compound & symmetry & system & method & remark & result & observed \\
\hline
CaO5TeZn & C2/c & neutral Zn vacancy, 32-site supercell & hybrid DFT (HSE06) & - & calculated largest energy gap near the Fermi level 2.459 eV; calculated HOMO-LUMO energy gap ΔEHL 0.000 eV; total spin moment per cell 2 Bohr magnetons; highest spin magnetic moment among all atomic sites 0.419 Bohr magnetons & - \\
SiTaTi & P4/nmm & (101) facet, 9.6 Å thin film & hybrid DFT (HSE06) & - & mean density of states in a window of roughly ±0.2 eV centred on EF 0.618 states/eV per atom & - \\
KNaAu2Se2 & Amm2 & neutral Se-on-Au antisite, 24-atom cell & BLYP & - & total spin moment per cell 0.987 Bohr magnetons; highest spin magnetic moment among all atomic sites 0.173 Bohr magnetons & - \\
In2N6Sc3Y & P3m1 & P substituting for N (site 1 of 6), sublattice concentration 1/24 & N12 & doubtful: it includes the strain energy of another functional's geometry & ΔE_sub 2.00 eV & - \\
Pb4S5Sn & C2/m & (010) facet, 8.3 Å thin film & hybrid DFT (HSE06) & - & calculated band gap 1.75 eV & bulk Pb0.8Sn0.2S (alloy, Pnma): band gap = 1.22 eV (295 K, diffuse reflectance) \\
Ta2RuCoSi2 & R-3m & (11-20) surface, 7.8 Å film & DFT (PBEsol) & - & calculated band gap 0.00 eV & - \\
YLuO3 & R3c & (11-20) surface, 5.7 Å film & hybrid DFT (HSE06) & - & γ_surf 1.22 J/m² & - \\
CoCu2Al4 & - & (100) film, about 12 Å thick (on the ordered crystal's own axes), with Sn for the outermost Al & optB88-vdW & - & vacuum work function 4.24 eV & - \\
BaSO4 (barium sulphate) & Pnma & (001) facet, 7.1 Å thin film & vdW-DF3-opt2 & - & ionisation energy 6.87 eV & - \\
Ag2AuIn2 & Fmm2 & - & hybrid DFT (HSE06) & - & mean density of states in a window of roughly ±0.4 eV centred on EF 0.263 states/eV per atom & - \\
S5SeZn6 & P31m & (10-10) facet, 11.4 Å thin film & hybrid DFT (HSE06) & - & γ_surf 0.41 J/m² & - \\
NiPt7Cu & Imm2 & - & SevenNet-l3i5 (machine-learned potential) & - & transverse wave speed cT in a polycrystalline solid 1.806 km/s; Debye temperature derived from elastic moduli 246.8 K & - \\
As4Te3S3 & Cm & - & MGGAC & doubtful & electron effective mass 0.32 m_0 & - \\
Nb2Mo2C3 & C2/m & - & r²SCAN+SOC & - & mean density of states in a window of roughly ±0.4 eV centred on EF 0.407 states/eV per atom & - \\
Cu2MgS4Si & Pmn21 & Ga substituting for Mg, sublattice concentration 1/4 & DFT (PBEsol) & - & ΔE_sub 2.57 eV & - \\
Co5Si & P4/mmm & (110) facet, 3.6 Å thin film & DFT (r2SCAN) & - & vacuum work function 4.50 eV & - \\
NiB4O7 & Cmcm & - & hybrid DFT (HSE06) & doubtful & calculated largest energy gap near the Fermi level 4.740 eV & - \\
CdI6Pb2 & P-31m & nanosheet, 1 ML & HSE06+D3 & - & EA 3.46 eV & - \\
BiNa2SbTe4 & P2/m & neutral Sb-on-Bi antisite, 32-atom cell, chemical potentials of the pure elements & DFT-LDA & - & defect formation enthalpy ΔHf 0.27 eV & - \\
GeLi4S6Si & Cm & - & DFT (r2SCAN) & - & threshold energy for strong absorption (10 per micrometer) 4.145 eV; spectral reflectance at 589 nm 15.85 %; n(589 nm) 2.322; optical constant k at λ = 589 nm 0.036; n(193 nm) 2.393; optical constant k at λ = 193 nm 1.368 & - \\
GaIr6Ru & P4/mmm & Ge substituting for Ga, sublattice concentration 1/4 & DFT (PBEsol) & - & mean density of states in a window of roughly ±0.4 eV centred on EF 0.687 states/eV per atom & - \\
Ba2InZn7 & C222 & Sr substituting for Ba, sublattice concentration 1/6 & SG4 & - & mean density of states in a window of roughly ±0.4 eV centred on EF 0.577 states/eV per atom & - \\
RuTlOCl4 & C2/m & sheet, 1 layer & hybrid DFT (HSE06) & - & calculated band gap 0.00 eV & - \\
SrCu2O3 & Cmmm & C substituting for O (6-fold site), 5.56% C & hybrid DFT (HSE06) & - & mean density of states in a window of roughly ±0.4 eV centred on EF 0.220 states/eV per atom & - \\
H4N2Sr & I41/amd & (110) facet, 7.7 Å thin film & DFT (r2SCAN) & - & ionisation energy 4.49 eV & - \\
HfZr2MoC4 & C2/m & - & DFT (PBEsol) & - & mean density of states in a window of roughly ±0.2 eV centred on EF 0.340 states/eV per atom; G_VRH 191.4 GPa; Young's modulus (Voigt–Reuss–Hill average) 464.0 GPa; Poisson's ratio (Voigt–Reuss–Hill average) 0.212; longitudinal wave velocity of the polycrystalline aggregate 7.687 km/s; transverse wave speed cT in a polycrystalline solid 4.646 km/s & - \\
Ge3Hf5N & P63/mcm & neutral C interstitial, 36-site supercell & optB88-vdW & - & mean density of states in a window of roughly ±0.4 eV centred on EF 0.381 states/eV per atom & - \\
Ta2NbAsP2 & Amm2 & (010) surface, 5.0 Å film & hybrid DFT (HSE06) & - & mean density of states in a window of roughly ±0.2 eV centred on EF 0.374 states/eV per atom & - \\
Ba2GeNi & R3m & neutral Ge vacancy, 28-atom cell, chemical potentials of the pure elements & DFT (r2SCAN) & - & defect formation enthalpy ΔHf 2.18 eV & - \\
NbO5V & Pnma & Mn substituting for Nb, sublattice concentration 1/4 & r²SCAN+rVV10 & - & total spin moment per cell 2.002 Bohr magnetons; highest spin magnetic moment among all atomic sites 2.342 Bohr magnetons & - \\
Nb2Si6Ta & C222 & In substituting for Si (next to 2 Nb, 9 Si and 3 Ta), sublattice concentration 1/24 & MS1 & - & mean density of states in a window of roughly ±0.4 eV centred on EF 0.306 states/eV per atom & - \\
Pt4Si3Sr2 & C2 & neutral Pt-on-Si antisite (5-fold site), 36-site supercell & hybrid DFT (HSE06) & - & mean density of states in a window of roughly ±0.4 eV centred on EF 0.391 states/eV per atom & - \\